Q: What does DFT (r2SCAN) give for TiTaCN (space group P-6m2)?
A: The average volume per atom is 10.7 Å³ per atom.

Q: What does DFT (PBEsol) give for ZnW2O4 (space group Fd-3m) (-1.5% biaxial strain parallel to (111))?
A: The minimum optical phonon frequency ω_min at the Γ point (imaginary modes negative) is -357.6 cm⁻¹.

Task: estimate the EV93 result for CaLi2GeSe2S2 (space group Fmm2).
Answer: CBM effective mass 0.47 m₀

Task: estimate the DFT (PBEsol) result for Pd8Pt2NbTa (space group C2/m).
Answer: minimum optical phonon frequency ω_min at the Γ point (imaginary modes negative) 72.03 cm⁻¹

Task: estimate the PET-OMat-S (machine-learned potential) result for AlCoF6 (space group R-3).
Answer: elastic stiffness constant C44 52.08 GPa, Poisson's ratio from the Hill-averaged bulk and shear moduli 0.086, speed of sound (longitudinal, polycrystalline) 4.994 km/s, polycrystalline transverse sound velocity 3.361 km/s and Debye temperature derived from elastic moduli 478.1 K

Task: estimate the DFT (PBEsol) result for Si3C2Ge (space group I-4m2).
Answer: average volume per atom 13.1 Å³ per atom

Task: estimate the DFT (PBEsol) result for IrCsSe2 (space group P-3m1) (at the lattice parameters of CsIrS2) (remark: doubtful).
Answer: static k value 13.1

Q: What does DFT (PBEsol) give for NiMoSi2 (space group P4/nmm) (remark: doubtful)?
A: The ρab (phonon-limited, 300 K) is 34.20 μΩ cm, the 300 K lattice-scattering resistivity along c is 31.06 μΩ cm, the electron-phonon interaction constant lambda is 0.093 and the electron mean free path at room temperature is 14.82 nm.

Task: estimate the PET-OMAD-S (machine-learned potential) result for AlGaAu2Ca (space group I-4m2).
Answer: minimum optical phonon frequency ω_min at the Γ point (imaginary modes negative) 62.42 cm⁻¹

Task: estimate the MS-PBEl result for PtLa (space group P6_3/mmc).
Answer: calculated bandgap energy 0.00 eV
Measurements on PtLa (Cmcm) find a band gap of 0 eV (a metal, no gap).

Task: estimate the DFT (r2SCAN) result for zinc-blende cadmium sulfide (space group F-43m) (-1% biaxial strain parallel to (110)).
Answer: total energy per atom referenced to zero strain 1.609 meV atom⁻¹ and mean in-plane stress (negative in compression) -0.866 GPa

Q: What does r2SCAN+D3(BJ) give for Hf3S4Se2 (space group Cm)?
A: The average volume per atom is 23.4 Å³ per atom.

Q: What does LAK give for Fe2GaV (space group P4/mmm)?
A: The calculated bandgap energy is 0.00 eV.

Task: estimate the DFT (r2SCAN) result for VAg3Se4 (space group P-43m) (remark: doubtful).
Answer: average κL at room temperature 1.302 W/(m K) and Tr(κL)/3 at room temperature with zero isotopic mass variance 1.304 W/(m K)

Q: What does PBEsol+D3 give for rhombohedral indium monoselenide ([1-100], [0001] shear strain component = +4.5%)?
A: The total energy per atom referenced to zero strain is 2.723 meV atom⁻¹ and the σ_shear is 0.707 GPa.

Task: estimate the PET-MAD-S 1.6 (machine-learned potential) result for hafnium silicate (space group I4_1/amd).
Answer: average κL at room temperature 20.12 W/(m K), in-plane (⊥ c) lattice thermal conductivity at room temperature 18.29 W/(m K), lattice thermal conductivity κL along c at room temperature 23.78 W/(m K) and Tr(κL)/3 at room temperature with zero isotopic mass variance 20.28 W/(m K)
In experiments on it, the thermal conductivity is 11 W/(m K) (polycrystal, 295 K) and the thermal conductivity is 13.3 W/(m K) (polycrystal, 97.6% dense, 303 K, laser flash and hot disk).